## K2Sn2S5 in C2/c
HSE06+D3 results
calculated least direct gap: 2.73 eV

## orthorhombic bismuth(III) sulfide
BLYP results
remark: it relaxed far from the starting structure
volume: 33 Å³ per atom
experiment: volume 25.35 Å³/atom (diffraction)

## covellite copper monosulfide
vdW-DF-cx results
net moment: 0.0 μB per atom

## tetraberyllium boride (Be₄B) in P4/nmm
AM05 results
elastic constant C33: 309 GPa
elastic constant C44: 176 GPa
elastic constant C66: 108 GPa

## cubic Laves phase ZrV₂
PBE+D3 results
volume: 16 Å³ per atom
experiment: volume 17.09 Å³/atom (diffraction)

## Pb7Bi4Se13 in C2/m
HSE06 results
energy of formation: -0.5 eV per atom

## La3Si2 in P4/mbm
HSE06 results
lattice constant a: 7.945 Å
lattice constant c: 4.464 Å
experiment: a = 7.87, c = 4.5 Å

## La₁₀OSe₁₄ in I4₁/acd
HSE06 results
calculated band gap: 2.3 eV

## Mn3Si in Fm-3m
RPBE results
energy of formation: -0.3 eV per atom
experiment: formation enthalpy -137 kJ/mol (298 K)

## Hg₃AsS₄Cl in P6₃mc
optB86b-vdW results
volume: 24 Å³ per atom

## orthorhombic bismuth tungstate in Pca2₁
PBEsol results
energy of formation: -1.8 eV per atom
experiment: formation enthalpy -1441 kJ/mol (oxide-melt solution calorimetry)

## Zr₂Co in I4/mcm
revPBE+D3 results
volume: 17 Å³ per atom
experiment: volume 18.62 Å³/atom (diffraction)